Computed values

[vdW-DF-cx] HfNb₃S₈ [P2/m]: formation energy from the elements = -1.23 eV per atom
[r2SCAN+rVV10] CsPrGaPS₂ [C2/m]: formation energy from the elements = -1.45 eV per atom
[r2SCAN meta-GGA] Mg₂CdTe₃ [P4₂/mmc]: formation energy from the elements = -0.78 eV per atom
[r2SCAN+rVV10] Cs2PtIr2Te6 [P-31m]: formation energy from the elements = -0.59 eV per atom
[HSEsol] Ba₃SnO [P6₃/mmc]: formation energy from the elements = -1.53 eV per atom
[HSE06 hybrid DFT] BeSi₆C₆ [P3̄m1]: formation energy from the elements = -0.14 eV per atom
[r2SCAN+U+rVV10] α-vanadium oxysulfate [P4/n]: formation energy from the elements = -1.90 eV per atom [measured: VO(SO4) (phase not stated): formation enthalpy -1309 kJ/mol (298 K)]
[HSE06 hybrid DFT] orthorhombic BIT [Aea2]: formation energy from the elements = -2.12 eV per atom
[optB86b-vdW] NbWO₂Cl₄ [Cm]: formation energy from the elements = -1.77 eV per atom
[r2SCAN meta-GGA] ZrNH [P21/m]: formation energy from the elements = -1.22 eV per atom
[DFT (PBEsol)] PdP3 [Im-3]: formation energy from the elements = -0.35 eV per atom
[r2SCAN meta-GGA] Mg2FeH6 [Fm-3m]: formation energy from the elements = -0.32 eV per atom [measured: formation enthalpy -232.2 kJ/mol, or -0.2674 eV/atom]
[r2SCAN+rVV10] In₃SbSe₂ [Amm2]: formation energy from the elements = -0.41 eV per atom
[r2SCAN meta-GGA] tungstic oxide [P6]: formation energy from the elements = -2.31 eV per atom [measured: WO3 (P21/c): formation enthalpy -842.91 kJ/mol (single crystal, 298.15 K, bomb calorimetry)]
[r2SCAN meta-GGA] Ti₂ONF₂ [P4/mmm]: formation energy from the elements = -2.97 eV per atom
[HSE06 hybrid DFT] K₂ZnGeS₄ [I4̄2m]: formation energy from the elements = -0.98 eV per atom
[r2SCAN meta-GGA] KIrO₂ [P6₃/mmc]: formation energy from the elements = -1.12 eV per atom
[r2SCAN meta-GGA] γ-TiCu [P4/nmm]: formation energy from the elements = -0.14 eV per atom [measured: formation enthalpy -22.2 kJ/mol, or -0.115 eV/atom (powder, calorimetry)]
[r2SCAN meta-GGA] Li₆BeO₄ [P4₂/nmc]: formation energy from the elements = -2.14 eV per atom
[r2SCAN+rVV10] Tl₂Hg₂ZnS₄ [Pbcn]: formation energy from the elements = -0.42 eV per atom
[HSE06+D3] Ga₂As₂H₂ICl [R3m]: formation energy from the elements = -0.40 eV per atom
[r2SCAN meta-GGA] CsCl₂F [Pnma]: formation energy from the elements = -1.55 eV per atom
[r2SCAN meta-GGA] Ta₄Be₂C₅ [P3̄m1]: formation energy from the elements = -0.56 eV per atom
[r2SCAN0] cubic SrF2 [Fm-3m]: formation energy from the elements = -4.32 eV per atom [measured: formation enthalpy -1216.3 kJ/mol, or -4.202 eV/atom (298 K)]
[r2SCAN meta-GGA] Na₃VMn₆Ga₂As₈ [P3̄m1]: formation energy from the elements = -0.47 eV per atom
[r2SCAN meta-GGA] corundum-type Mg₄Nb₂O₉: formation energy from the elements = -3.00 eV per atom [measured: formation enthalpy -4424 kJ/mol (powder, DSC heat of reaction of MgO with Nb2O5)]
[r2SCANh] KRhTe₂ [R3̄m]: formation energy from the elements = -0.81 eV per atom
[r2SCAN meta-GGA] Hf₂TaN₃ [P6₃/mmc]: formation energy from the elements = -1.63 eV per atom
[r2SCAN meta-GGA] SrLaBi₂S₄F₂ [P4mm]: formation energy from the elements = -2.06 eV per atom
[r2SCAN+rVV10] Tl₂PdAs₄Se₆S₂ [C2/m]: formation energy from the elements = -0.24 eV per atom
[r2SCAN+rVV10] GeSe [Cmc21]: formation energy from the elements = -0.18 eV per atom [measured: GeSe (Pnma): formation enthalpy -50.3 kJ/mol (298.15 K, fluorine combustion calorimetry)]
[r2SCAN+rVV10] Ti2Nb2Te [P4/nmm]: formation energy from the elements = -0.28 eV per atom